First-principles data

| formula | symmetry | system | theory | result | observed |
|---|---|---|---|---|---|
| PdTe2 | - | two-dimensional crystal, -2% biaxial strain in its plane | DFT-PBEsol | E_vac − E_CBM 3.83 eV | - |
| rhombohedral ordered In1.5Al0.5O3 | R3 | +2.4% biaxial strain in the (0001) plane | DFT-PBE | effective mass of electrons 0.17 m₀ | - |
| baddeleyite (ZrO2) | - | - | DFT-PBE | average volume per atom 12.1 A^3/atom | volume = 11.88 Å³/atom (diffraction) |
| Pt3NiTe4 | R3m | - | rev-vdW-DF2 | electronic density of states near the Fermi level (within about 0.2 eV) 0.489 states/eV per atom | - |